DFT results

LiScAgAl [F-43m] / rev-vdW-DF2 / calculated E_gap: 0.00 eV
K3NbSe4 [I-43m] / TPSSh / calculated E_gap: 2.42 eV
Be2CdZn2S5 [#160], at 8 GPa / mBEEF / calculated E_gap: 2.99 eV
CdMgSSe [#25] / revTPSS / calculated E_gap: 1.82 eV
Al2GaBAs4 [#25] / HSE / calculated E_gap: 1.34 eV
Ga2AlNP2 [#44], -2% biaxial strain in the (001) plane / HSE / calculated E_gap: 0.99 eV
Cu2SnCl6 [#146] / mTASK / calculated E_gap: 1.33 eV
Ba2In3Si [#38] / HSE / calculated E_gap: 0.00 eV
trirutile-type MgTa2O6, +3% biaxial strain in the (001) plane, other dimensions held / optB88-vdW / calculated E_gap: 2.78 eV [lab value: MgTa2O6 (P42/mnm): optical gap 4.28 eV (at an unstated temperature, from the absorption edge in transmission, on a single crystal)]
ScAlO3 [#11] / HSE / calculated E_gap: 6.73 eV
CaCuO2 [P4/mmm] / rMS-RPBEl / calculated E_gap: 0.00 eV [lab value: band gap 1.5 eV]
PbNb2O6 [#12], -1.5% biaxial strain in the (001) plane / r2SCAN+rVV10 / calculated E_gap: 2.87 eV
Ni4Ag [#12] / HSE / calculated E_gap: 0.00 eV
RbKAuP [#11] / DD-PBE0 / calculated E_gap: 1.75 eV
full-Heusler TiNi2In / r2SCAN+rVV10 / calculated E_gap: 0.00 eV
rhombohedral BiFeO3 [R3c], -0.5% uniaxial strain along [0001] / HSE / calculated E_gap: 3.50 eV